DFT results

1. MoO3 (R3c), (11-20) surface: band alignment in G0W0 (on r²SCAN's bands) E_vac − E_VBM at the G0W0 level 9.61 eV, G0W0 electron affinity of the most stable surface 5.58 eV [measured: MoO3 (Pnma): ionisation energy 9.5 eV, electron affinity 6.4 eV]
2. defect chalcopyrite zinc gallium selenide, (102) surface plane, atoms: as cut: band alignment in G0W0 (on r²SCAN's bands) E_vac − E_VBM at the G0W0 level 6.66 eV, EA (G0W0) 3.71 eV
3. germanium monosulfide (P2₁/c, no. 14), (010) surface plane: band alignment in G0W0 (on r²SCAN's bands) E_vac − E_VBM at the G0W0 level 5.90 eV, G0W0 electron affinity of the most stable surface 4.05 eV [measured: GeS (Pnma): electron affinity 4.11 eV (photoemission ionisation energy minus band gap); GeS (orthorhombic (GeS-type, Pnma)): ionisation energy 5.7 eV (photoemission)]
4. zinc chloride (P3̄m1, no. 164), (0001) surface plane: band alignment in G0W0 (on r²SCAN's bands) E_vac − E_VBM at the G0W0 level 9.62 eV, G0W0 electron affinity of the most stable surface 2.79 eV
5. PbBiReO₇ (R3̄, no. 148), (0001) surface plane: band alignment in G0W0 (on r²SCAN's bands) E_vac − E_VBM at the G0W0 level 9.59 eV, G0W0 electron affinity of the most stable surface 6.67 eV
6. Cs2PbCl6 (Fm-3m), (111) surface: band alignment in G0W0 (on r²SCAN's bands) E_vac − E_VBM at the G0W0 level 8.71 eV, G0W0 electron affinity of the most stable surface 5.12 eV
7. AgGaSnS₄ (I4̄, no. 82), (100) surface plane: band alignment in G0W0 (on r²SCAN's bands) E_vac − E_VBM at the G0W0 level 7.88 eV, G0W0 electron affinity of the most stable surface 5.14 eV
8. TlYO₂Br₂ (P2₁/m, no. 11), (001) surface plane: band alignment in G0W0 (on r²SCAN's bands) E_vac − E_VBM at the G0W0 level 8.78 eV, G0W0 electron affinity of the most stable surface 5.60 eV
9. defect chalcopyrite cadmium gallium selenide (I4̄, no. 82), (110) surface plane, atoms: as cut: band alignment in G0W0 (on r²SCAN's bands) E_vac − E_VBM at the G0W0 level 7.16 eV, EA (G0W0) 4.60 eV
10. AlOCl (Pmmn), (001) surface: band alignment in G0W0 (on r²SCAN's bands) E_vac − E_VBM at the G0W0 level 10.22 eV, G0W0 electron affinity of the most stable surface 1.05 eV
11. anatase titanium dioxide (I4₁/amd, no. 141), (101) surface plane: band alignment in G0W0 (on r²SCAN's bands) E_vac − E_VBM at the G0W0 level 8.28 eV, G0W0 electron affinity of the most stable surface 4.55 eV [measured: ionisation energy 8.07 eV ((101) face, photoelectron spectroscopy); TiO2 (anatase, I41/amd): electron affinity 3.9 eV]
12. β-vanadyl phosphate, (001) surface plane: band alignment in G0W0 (on r²SCAN's bands) E_vac − E_VBM at the G0W0 level 8.98 eV, G0W0 electron affinity of the most stable surface 5.26 eV